DFT results

When body-centered cubic Ag (at 5 gigapascals) is calculated with DFT-LDA, the volume is 16 Å³/atom. When Ag (Fm-3m) at ambient pressure is measured, the volume is 17.06 Å³/atom (diffraction). When Zr2VS2Se4 (No. 156) is calculated with r²SCAN+D3(BJ), the volume is 23 Å³/atom. We ran MACE-MPA-0 (machine-learned potential) on MnRh2Cd4 (No. 123) and found that its volume is 19 Å³/atom. When GeC (No. 156) (-1% (0001) biaxial strain) is calculated with rev-vdW-DF2, the volume is 13 Å³/atom. We ran MACE-MPA-0 (machine-learned potential) on Cu3ZnAl2 (No. 74) (-2.4% (001) biaxial strain) and found that its volume is 13 Å³/atom. We ran r2SCAN meta-GGA on Mo2Ir3Ni3 (No. 187) and found that its volume is 13 Å³/atom. We ran PET-MAD-S 1.6 (machine-learned potential) on Ir2Ni2Ge3Si (Pm) and found that its volume is 14 Å³/atom. When AgAl4 (No. 166) is calculated with HISS, the volume is 16 Å³/atom. When YGe3 (No. 63) (+1% (100) biaxial strain) is calculated with HSE06 hybrid DFT, the volume is 21 Å³/atom. When Ti4MoCu3 (No. 123) is calculated with EAM (force field), the volume is 15 Å³/atom. When LiH2OCl (No. 51) is calculated with DFT (PBEsol), the volume is 11 Å³/atom. Experiment gives LiH2OCl (Cmcm) a volume of 11.26 Å³/atom (173 K, diffraction). When BaSrIn4O8 (No. 6) (at 4 gigapascals) is calculated with r2SCAN meta-GGA, the volume is 15 Å³/atom. When AlB7N8 (No. 44) is calculated with rev-vdW-DF2, the volume is 10 Å³/atom. We ran r2SCAN meta-GGA on In4Al2N3Sb3 (No. 156) and found that its volume is 21 Å³/atom. When BaMgZn2 (No. 160) is calculated with DFT (PBEsol), the volume is 26 Å³/atom. We ran DFT (PBEsol) on Sn4Pb2STe5 (No. 156) (-3% strain applied along the [11-20] axis) and found that its volume is 30 Å³/atom. We ran HSE06 hybrid DFT on CdSnP2 chalcopyrite (-1% (100) biaxial strain) and found that its volume is 25 Å³/atom. When Sn4SSe3 (C2/m) (-1.6% uniaxial strain along [001]) is calculated with r2SCAN meta-GGA, the volume is 26 Å³/atom. When BaCu4Se3 (No. 63) (-1.5% (100) biaxial strain) is calculated with SevenNet-0 (machine-learned potential), the volume is 20 Å³/atom. We ran HSE06 hybrid DFT on Pb3SnS4 (No. 65) and found that its volume is 26 Å³/atom. When BaAsP2 (No. 2) is calculated with PET-OMAD-S (machine-learned potential), the volume is 25 Å³/atom. When Mn6Cu2In (No. 71) is calculated with DFT (PBEsol) (remark: not the ground state; doubtful), the volume is 12 Å³/atom. We ran rVV10 on Ni2MoS2Se4 (No. 156) and found that its volume is 20 Å³/atom. We ran r2SCAN meta-GGA on Sr2RuS4 (No. 139) (at 2 gigapascals) and found that its volume is 22 Å³/atom.